Simulation summary

LiHg<sub>2</sub>InS<sub>4</sub> (I-4) | r2SCAN+rVV10 | calculated bandgap 1.27 eV
Sc<sub>2</sub>TiAl (Fm-3m) | r2SCAN | calculated bandgap 0.00 eV
BeO (Pnma) | DD-r2SCANH | calculated bandgap 10.83 eV [measured: BeO (P63mc): band gap = 10.6 eV]
ZnAl<sub>2</sub>Se<sub>4</sub> (P-42c) | DD-r2SCANH with spin-orbit coupling | calculated bandgap 4.11 eV [measured: ZnAl2Se4 (I-4): band gap = 3.52 eV (13 K, optical energy gap)]